Benchmark for HfGe2 (Cmcm)

Volume
- calculated, SevenNet-0 (machine-learned potential): 18.17 Å³/atom
- calculated, PBE: 18.15 Å³/atom
- calculated, PBEsol: 17.46 Å³/atom
- calculated, LDA: 16.99 Å³/atom
- calculated, PET-OMat-S (machine-learned potential): 18.1 Å³/atom
- calculated, optB88-vdW: 18.64 Å³/atom
- calculated, r2SCAN: 17.79 Å³/atom
- calculated, OFR2: 17.49 Å³/atom
- calculated, HSE06: 17.8 Å³/atom
- calculated, MACE-MPA-0 (machine-learned potential): 17.84 Å³/atom
- calculated, rev-vdW-DF2: 18.37 Å³/atom
- calculated, CHGNet 0.3.0 (machine-learned potential): 18.2 Å³/atom
- calculated, r2SCAN+rVV10: 17.6 Å³/atom
- calculated, HISS: 17.59 Å³/atom
- expt.: 18.03 Å³/atom (diffraction)

Resistivity at 300 K
- calculated, the Boltzmann equation for a metal (on r2SCAN's electron-phonon coupling, with PBEsol's spin-orbit correction): 29.16 μΩ cm
- calculated, r2SCAN: 25.78 μΩ cm
- calculated, PBEsol + spin-orbit coupling: 31 μΩ cm
- expt.: 58.7 μΩ cm
- expt.: 170 μΩ cm (polycrystal, 293 K, four-probe)

Superconducting temperature
- calculated, anisotropic Eliashberg theory in r2SCAN: 0 K
- calculated, Eliashberg theory (on r2SCAN's linear response, with PBEsol's spin-orbit correction), by isotropic Eliashberg theory: 0 K
- calculated, anisotropic Eliashberg theory in PBEsol: 0 K
- calculated, isotropic Eliashberg theory in PBEsol: 0 K
- calculated, PBEsol + spin-orbit coupling: 0 K
- calculated, isotropic Eliashberg theory in r2SCAN: 0 K
- calculated, r2SCAN: 0 K
- expt.: 2.2 K